First-principles data

AgMo3 (Pm-3m) | PET-OMAD-S (machine-learned potential) | shear modulus (VRH average): 80.24 GPa | Young's modulus E in the Hill approximation: 215.7 GPa | stiffness matrix element C11: 283.0 GPa | stiffness matrix element C12: 205.1 GPa | stiffness matrix element C44: 129.6 GPa | VRH Poisson's ratio: 0.344
galena (PbS) (Fm-3m), started as rocksalt | PET-OMAD-S (machine-learned potential) | shear modulus (VRH average): 25.23 GPa | Young's modulus E in the Hill approximation: 65.36 GPa | stiffness matrix element C11: 136.2 GPa | stiffness matrix element C12: 11.69 GPa | stiffness matrix element C44: 12.34 GPa | VRH Poisson's ratio: 0.295; vs measured: shear modulus 34.3 GPa (treated as isotropic solid), Young's modulus 71.5 GPa (galena), C11 126 GPa (cubic, single crystal, 298 K), C12 29.8 GPa (300 K), C44 24.8 GPa (300 K), Poisson's ratio 0.28 (300 K, ultrasonic pulse-echo)
rock salt ZnO (Fm-3m) | PET-OMAD-S (machine-learned potential) | shear modulus (VRH average): 71.32 GPa | Young's modulus E in the Hill approximation: 188.0 GPa | stiffness matrix element C11: 238.9 GPa | stiffness matrix element C12: 138.3 GPa | stiffness matrix element C44: 90.15 GPa | VRH Poisson's ratio: 0.318; vs measured: ZnO (P63mc): shear modulus 44.3 GPa; ZnO (hexagonal, P63mc): Young's modulus 122 GPa (polycrystal, 293 K), Poisson's ratio 0.358 (293 K, polycrystal average from single-crystal data)
Ti3Ni2 (P-3m1) | SevenNet-l3i5 (machine-learned potential) | shear modulus (VRH average): 23.95 GPa | Young's modulus E in the Hill approximation: 66.78 GPa | stiffness matrix element C11: 155.7 GPa | stiffness matrix element C12: 108.9 GPa | stiffness matrix element C13: 80.87 GPa | stiffness matrix element C33: 118.7 GPa
LiNiH2 (P4/mmm) | PET-OMAD-S (machine-learned potential) | shear modulus (VRH average): 91.87 GPa | Young's modulus E in the Hill approximation: 223.4 GPa | maximum zone-centre phonon frequency ω_max of the modelled cell: 1353 1/cm | ΔE_mix vs. Fm-3m NiH and Fm-3m LiH: 0.238 meV/atom | VRH Poisson's ratio: 0.216 | vL (polycrystal): 7.450 km/s
Zn2SeTe (P-4m2) | DFT-PBEsol | shear modulus (VRH average): 25.92 GPa | Young's modulus E in the Hill approximation: 67.60 GPa | stiffness matrix element C11: 99.19 GPa | stiffness matrix element C12: 27.71 GPa | stiffness matrix element C13: 46.33 GPa
Pb2ZnSTe2 (P-3m1) | PET-OMAD-S (machine-learned potential) | shear modulus (VRH average): 21.53 GPa | Young's modulus E in the Hill approximation: 56.64 GPa | stiffness matrix element C11: 74.91 GPa | stiffness matrix element C12: 39.75 GPa | stiffness matrix element C13: 36.51 GPa | stiffness matrix element C33: 84.62 GPa
akimotoite (MgSiO3) (R-3), at 12 GPa | PET-OMAD-S (machine-learned potential) | shear modulus (VRH average): 142.4 GPa | Young's modulus E in the Hill approximation: 359.1 GPa | stiffness matrix element C11: 496.9 GPa | stiffness matrix element C12: 181.6 GPa | stiffness matrix element C13: 127.5 GPa | stiffness matrix element C33: 410.7 GPa; vs measured: MgSiO3 (R-3) at ambient pressure: shear modulus 132 GPa (single crystal, Brillouin spectroscopy at room conditions); MgSiO3 (ilmenite structure, R-3) at ambient pressure: C13 70 GPa (298 K); MgSiO3 (ilmenite, R-3) at ambient pressure: C11 472 GPa (single crystal), C12 168 GPa (single crystal), C33 382 GPa (single crystal); MgSiO3 (phase not stated) at ambient pressure: Young's modulus 90 GPa (ceramic)
alpha-alane (AlH3), +0.75% isotropic strain within the (0001) plane | DFT-PBEsol | shear modulus (VRH average): 45.90 GPa | Young's modulus E in the Hill approximation: 95.67 GPa | stiffness matrix element C11: 82.16 GPa | stiffness matrix element C12: -11.96 GPa | stiffness matrix element C13: 18.31 GPa
BaCaS2 (P4/mmm) | PET-OMAD-S (machine-learned potential) | shear modulus (VRH average): 30.14 GPa | Young's modulus E in the Hill approximation: 75.52 GPa | maximum zone-centre phonon frequency ω_max of the modelled cell: 247.5 1/cm | ΔE_mix vs. Fm-3m CaS and Fm-3m BaS: 124.5 meV/atom | VRH Poisson's ratio: 0.253 | vL (polycrystal): 5.025 km/s
InAlN2 (P3m1) | DFT-PBEsol | shear modulus (VRH average): 75.76 GPa | Young's modulus E in the Hill approximation: 196.6 GPa | stiffness matrix element C11: 262.9 GPa | stiffness matrix element C12: 108.8 GPa | stiffness matrix element C13: 96.08 GPa
rock salt LiI | PET-OMAD-S (machine-learned potential) | shear modulus (VRH average): 14.98 GPa | Young's modulus E in the Hill approximation: 36.54 GPa | stiffness matrix element C11: 42.14 GPa | stiffness matrix element C12: 11.52 GPa | stiffness matrix element C44: 14.76 GPa | maximum zone-centre phonon frequency ω_max of the modelled cell: 179.1 1/cm; vs measured: shear modulus 10.89 GPa (rock salt, single crystal, 295 K, Hill average of single-crystal constants, ultrasonic pulse), Young's modulus 27.45 GPa (NaCl structure, polycrystal, 298 K, Voigt-Reuss-Hill average of single-crystal constants, from single-crystal elastic constants), C11 28.5 GPa (NaCl type, 298 K, adiabatic), C12 14 GPa (300 K), C44 13.5 GPa (300 K)
LiYS2 (R-3m) | DFT-PBEsol | shear modulus (VRH average): 32.71 GPa | Young's modulus E in the Hill approximation: 81.27 GPa | stiffness matrix element C11: 120.1 GPa | stiffness matrix element C12: 33.03 GPa | stiffness matrix element C13: 25.34 GPa | stiffness matrix element C33: 77.50 GPa
tetragonal LaC2 | PET-OMat-S (machine-learned potential) | shear modulus (VRH average): 30.37 GPa | Young's modulus E in the Hill approximation: 81.90 GPa | stiffness matrix element C11: 126.5 GPa | stiffness matrix element C12: 71.74 GPa | stiffness matrix element C13: 26.82 GPa | stiffness matrix element C33: 344.2 GPa
TlBiSe2 (R-3m) | DFT-PBEsol | shear modulus (VRH average): 22.88 GPa | Young's modulus E in the Hill approximation: 58.23 GPa | stiffness matrix element C11: 79.25 GPa | stiffness matrix element C12: 22.93 GPa | stiffness matrix element C13: 31.93 GPa | stiffness matrix element C33: 54.87 GPa
w-BN | PET-MAD-S 1.6 (machine-learned potential) | shear modulus (VRH average): 376.0 GPa | Young's modulus E in the Hill approximation: 839.3 GPa | stiffness matrix element C11: 913.7 GPa | stiffness matrix element C12: 126.6 GPa | stiffness matrix element C13: 44.53 GPa | stiffness matrix element C33: 1022 GPa; vs measured: BN (cubic, F-43m): shear modulus 409 GPa; BN (hexagonal, P63/mmc): Young's modulus 84 GPa (ceramic)